Simulation summary

TiFeCoGa(110) slab (F-43m, cubic), 4.1 Å slab; r²SCAN+SOC (remark: doubtful); work function φ: 4.18 eV
Y2TaPt4Ge3 (C222, orthorhombic), gold substituting for platinum (site 3 of 3), sublattice concentration 1/12; vdW-DF-cx; density of states N(E) averaged over approximately E_F ± 0.4 eV: 0.563 states/eV per atom
Ti4MoBi(010) slab (C2/m, monoclinic), 6.8 Å slab; r²SCAN+SOC; density of states N(E) averaged over approximately E_F ± 0.2 eV: 1.117 states/eV per atom
Sr2Au4Ge3As (P-4m2, tetragonal), neutral vacancy on the gold sublattice (site 1 of 3), 30-atom host supercell; PBEsol; density of states N(E) averaged over approximately E_F ± 0.4 eV: 0.398 states/eV per atom
Sr3Ti2O6(101) slab (I4/mmm, tetragonal), 3.8 Å slab; r2SCAN; work function φ: 2.75 eV
MgPt6Al (P4/mmm, tetragonal), neutral magnesium-on-platinum antisite (next to 4 Al and 8 Pt), 32-atom cell, chemical potentials of the pure elements; r2SCAN; energy of formation: -1.04 eV
TiGaAl (I4_1/amd, tetragonal); PBEsol; density of states N(E) averaged over approximately E_F ± 0.4 eV: 0.444 states/eV per atom
AgSn5Sb4 (Fmmm, orthorhombic); PBEsol; density of states N(E) averaged over approximately E_F ± 0.4 eV: 0.486 states/eV per atom
InGa3P2As2 (R3m); TPSS; calculated largest energy gap near the Fermi level: 0.329 eV; calculated energy separation between the highest filled and lowest empty states: 0.329 eV
rock salt ZnSe; PBEsol; V/N: 18.3 Å3/atom [experimental value: ZnSe (F-43m): volume 22.55 Å³/atom (diffraction)]
CrMoAs2(110) slab (Pmc2_1, orthorhombic), 14.5 Å slab; SevenNet-0 (machine-learned potential); surface energy per unit area: 0.79 J/m2
CuInBrI3 (P1, triclinic), tellurium substituting for iodine (site 3 of 3), sublattice concentration 1/15; PBEsol; total magnetization of the cell: 1 μ_B; highest spin moment of any atom: 0.269 μ_B
hexagonal Gd2O2S(11-20) slab, 3.8 Å slab; HSE03; electron affinity: 1.96 eV
CoCl3 (P-31m, trigonal); r²SCAN+rVV10; V/N: 20.3 Å3/atom
PtSTe(001) slab (P2_1/m, monoclinic), 13.4 Å slab; HSE12+SOC; density of states N(E) averaged over approximately E_F ± 0.2 eV: 0.177 states/eV per atom
Ni5Sn(100) slab (Cmmm, orthorhombic), 7.3 Å slab; r2SCAN (remark: doubtful: it includes the strain energy of another functional's geometry); surface energy per unit area: 1.99 J/m2
BaScCuTe3 (Cmcm, orthorhombic), lanthanum substituting for barium, sublattice concentration 1/6; HSE06; calculated largest energy gap near the Fermi level: 0.714 eV; calculated energy separation between the highest filled and lowest empty states: 0.000 eV
TaFeAs (P-62m, hexagonal); PBEsol; mass density: 12.66 g/cm3; average nearest-neighbor distance ⟨d_NN⟩: 2.436 Å; lattice constant a: 6.174 Å; c lattice constant: 3.714 Å; Ta–neighbour distance averaged over the 15 closest atoms: 2.875 Å
Hf4SnS3Se7 (P3m1), P substituting for Se (site 1 of 7), 14.3% P; r²SCAN+D3(BJ) (remark: doubtful); total magnetization of the cell: 0.102 μ_B; highest spin moment of any atom: 0.042 μ_B
SrAl2 (P6/mmm, hexagonal); PBEsol; ΔH_f: -0.21 eV per atom
La2Se3 (P2_1/m, monoclinic), neutral vacancy on the selenium sublattice (4-fold site), Se-rich case, periodic cell with 30 atoms; SevenNet-0 (machine-learned potential); energy of formation: 2.30 eV
Ba2In2O5 (C2/m), K substituting for Ba, 25% K; r2SCAN; total magnetization of the cell: 1 μ_B; highest spin moment of any atom: 0.548 μ_B
TiAl7 (C2/m, monoclinic), neutral vacancy on the aluminum sublattice (site 2 of 4), 32-atom host supercell; HSEsol; density of states N(E) averaged over approximately E_F ± 0.4 eV: 0.398 states/eV per atom
Rh5Pt2 (I4/mmm, tetragonal), neutral vacancy on the rhodium sublattice (site 1 of 3), Rh-rich case, periodic cell with 35 atoms; r2SCAN; energy of formation: 1.95 eV